Computed values

InGaB2N4 [I-42m], at 4.5 GPa by r2SCAN meta-GGA → a 4.060 Å, lattice parameter c 8.795 Å, mass per unit volume 6.006 g cm⁻³, mean nearest-neighbor separation 1.739 Å, shortest In–neighbor distance in the first coordination shell 2.056 Å, maximum distance from In to its first-shell neighbors 2.056 Å
D019 MoIr₃ by r2SCAN meta-GGA → a 5.503 Å, lattice parameter c 4.387 Å, mass per unit volume 19.41 g cm⁻³, mean nearest-neighbor separation 2.707 Å, shortest Mo–neighbor distance in the first coordination shell 2.710 Å, maximum distance from Mo to its first-shell neighbors 2.752 Å; vs measured: a = 5.487, c = 4.385 Å (polycrystal, X-ray powder diffraction)
rhombohedral Ba₂IrCu [R3m], biaxial ε∥ = -0.75%, (0001) plane by DFT (PBEsol) → near-Fermi-level density of states (DOS, window half-width ≈ 0.2 eV) 0.487 states/eV per atom, elastic strain energy 1.274 meV atom⁻¹, average in-plane normal stress (+ tensile, − compressive) -0.802 GPa
Cd6Se3Te2S [P31m] by SG4 → E_f -0.46 eV per atom
trigonal ordered Rb₀.₅Na₀.₅ZnAs [P-3m1] by vdW-DF (remark: doubtful: it includes the strain energy of another functional's geometry) → E_f -0.49 eV per atom
orthorhombic La₂OTe₂ [Ibam] by MACE-MPA-0 (machine-learned potential) → E_f -2.35 eV per atom
tetragonal MgFePt₂ [P4/mmm], biaxial ε∥ = +1%, (001) plane by r2SCAN meta-GGA → a 2.881 Å, lattice parameter c 7.164 Å, mass per unit volume 13.13 g cm⁻³, mean nearest-neighbor separation 2.685 Å, shortest Mg–neighbor distance in the first coordination shell 2.771 Å, maximum distance from Mg to its first-shell neighbors 2.881 Å
Hf2Pt3 [I4/mmm] by PET-OMat-S (machine-learned potential) → minimum optical phonon frequency ω_min at the Γ point (imaginary modes negative) 68.91 cm⁻¹
BaNi2As2 [P-3m1] by DFT (PBEsol) → bulk elastic modulus 81 GPa
orthorhombic ordered Cd₀.₅Hg₀.₅S₀.₅Te₀.₅ [Pmm2] by DFT-LDA (remark: without LO-TO splitting) → highest-frequency Γ mode without LO–TO splitting 267 cm⁻¹
fluorite-type CoSi2 [Fm-3m] by AM05 → volume per atom 12.4 Å^3/atom; vs measured: volume = 12.87 Å³/atom (diffraction)
cubic Co₂Si [Fm-3m] by DFT-LDA → minimum optical phonon frequency ω_min at the Γ point (imaginary modes negative) 246.5 cm⁻¹
orthorhombic W₂N [Pnnm], lattice parameters set to Nb₂N values by HSE06 hybrid DFT → calculated band gap Eg 0.00 eV
ZrTa2GaC2 [P63mc] by r2SCAN meta-GGA → mass per unit volume 10.85 g cm⁻³, mean nearest-neighbor separation 2.320 Å, a 3.205 Å, lattice parameter c 18.81 Å, average Ga-site bond length (12 nearest neighbors) 3.043 Å
orthorhombic NbWMo₂Si₈ [Pmmm] by HSE06 hybrid DFT → near-Fermi-level density of states (DOS, window half-width ≈ 0.4 eV) 0.179 states/eV per atom
3R-WSe₂ by r2SCAN+D3(BJ) → energy relative to the 2H phase 1.88 meV atom⁻¹
Kr [P63/mmc], at 1 GPa by HSE06+D3 (remark: without LO-TO splitting) → highest-frequency Γ mode without LO–TO splitting 67 cm⁻¹
wurtzite GaN, uniaxial strain ∥ [11-20]: +1.2% by r2SCAN meta-GGA → mean strain normal to the load axis -0.297 %
trigonal Si₃C [P3m1] by DFT-LDA → near-Fermi-level density of states (DOS, window half-width ≈ 0.4 eV) 0.177 states/eV per atom
rhombohedral ordered Cd₀.₂Zn₀.₈S₀.₆Se₀.₄ [R3m], lattice parameters set to MgZn₄S₃Se₂ values by r2SCAN meta-GGA → mean nearest-neighbor separation 2.372 Å, average Cd-site bond length (4 nearest neighbors) 2.487 Å
MgZnPtO4 [Imma] by r2SCAN meta-GGA → volume per atom 11.0 Å^3/atom
trigonal YSc₃C₂Se₂ [P3m1] by DFT (PBEsol) → bulk elastic modulus 118 GPa
rhombohedral SrHfN₂ [R-3m], lattice parameters set to CaHfN₂ values by PET-MAD-S 1.6 (machine-learned potential) (remark: without LO-TO splitting) → highest-frequency Γ mode without LO–TO splitting 693 cm⁻¹
La2Rh4NiPdB2 [I4/mmm] by DFT (PBEsol) → volume per atom 14.9 Å^3/atom